Computed values

According to r2SCAN0, trigonal Cs2F6Hf (space group P-3m1, no. 164) has a highest phonon at Γ with LO-TO splitting of 595 cm⁻¹.
According to vdW-DF2, NaMnF3 (space group Pnma) has a calculated band gap of 2.17 eV.
According to r2SCAN+D3, rhombohedral Fe2LuO4 (space group R-3m, no. 166) (remark: D3 may have made this false) has an energy of formation of -2.37 eV per atom.
According to PBE0, tetragonal BiClO (space group P4/nmm, no. 129) has a highest phonon at Γ with LO-TO splitting of 556 cm⁻¹.
At the PBE0 level, monoclinic K2O3Si (space group P2_1/c, no. 14) (remark: it relaxed far from the starting structure) shows a calculated band gap of 6.17 eV.
According to LDA, cubic BrNaO3 (space group P2_13, no. 198) has a static permittivity of 6.5. In experiments on it, the static permittivity is 5.7 (298 K, unclamped, at 1 kHz).
At the DD-r2SCANH with spin-orbit coupling level, hexagonal BBi3O9Te (space group P6_3, no. 173) (on the r2SCAN structure) shows a calculated least direct gap of 4.38 eV.
According to vdW-DF-cx, orthorhombic Bi2O6W (space group Pca2_1, no. 29) has a volume of 13.4 Å³ per atom. When it is measured, the volume is 13.55 Å³/atom (diffraction).
According to r²SCAN, tetragonal LaNiO2 (space group P4/mmm, no. 123) has a lattice constant a of 3.957 Å and a lattice constant c of 3.356 Å. Experimentally, it has a = 3.958, c = 3.363 Å (infinite-layer tetragonal, 300 K, powder XRD).
At the LDA level, hexagonal Ni2P shows a net moment of 0.00 μB per atom.
At the BEEF-vdW level, gamma-CuTi-type AgTi shows a volume of 17.9 Å³ per atom. Experimentally, AgTi (P4/mmm) has a volume of 17.17 Å³/atom (diffraction).
According to AM05, Nd10OSe14 (space group I41/acd) has a lattice constant a of 15.536 Å and a lattice constant c of 20.525 Å. Measurements on Nd10OSe14 (I41/acd) find a = 15.598, c = 20.629 Å (293 K, diffraction).
At the LDA level, cubic V (space group Im-3m, no. 229) shows a spin moment of V of 0.00 μB.
According to vdW-DF2, tetragonal B8Cd12Ge17O58 (space group P-4, no. 81) has an energy of formation of -1.78 eV per atom.
According to r2SCAN+D3, orthorhombic Bi2S3 has an energy of formation of -0.46 eV per atom. In experiments on it, the formation enthalpy is -143.1 kJ/mol (orthorhombic, 298 K).
According to rev-vdW-DF2, TaCl3 (space group C2/m) has a net moment of 0.00 μB per atom.